DFT results

sX-LDA predicts that trigonal Ga2 Mg2 S5 (No. 164) has a theoretical minimum direct band gap of 2.056 eV.
GW (G0W0 from HSE06) gives tetragonal Al2 Ca1 S4 (No. 97) a theoretical minimum direct band gap of 5.732 eV. In experiments on Al2 Ca1 S4 (Fddd), the band gap is 4.83 eV (single crystal, 13 K, optical absorption).